Computed values

α-plumbic oxide, -1% uniaxial strain along [100] by PBEsol => average volume per atom 14 Å³ per atom; vs experimental value: unstrained PbO2 (Pbcn): volume 13.49 Å³/atom (diffraction)
CGeSi6 [P-42m, #111] by LDA => average volume per atom 17 Å³ per atom
Co2NiP6Si3 [C2, #5], at 8 GPa by r2SCAN+rVV10 => average volume per atom 15 Å³ per atom
In4Al2As3Bi3 [P3m1] by PBEsol => average volume per atom 31 Å³ per atom